formula & space group & system & theory & calculated smallest direct gap [eV] & observed \\
\hline
Sc2Ge2S5 & P-3m1, #164 & - & GW (G₀W₀@PBEsol) & 1.242 & - \\
ScAlN2 & P3m1, #156 & +3% biaxial strain in the (0001) plane, other dimensions held & r²SCAN & 3.505 & - \\
GeY2Sb2Te7 & P3m1 & +1.5% biaxial strain in the (0001) plane & HSE06@PBE & 0.779 & - \\
BaBrI & F-43m, #216 & at 4 GPa & HSE & 5.134 & BaBrI (Pnma) at ambient pressure: optical gap = 5.35 eV (exciton peak in VUV luminescence excitation spectrum) \\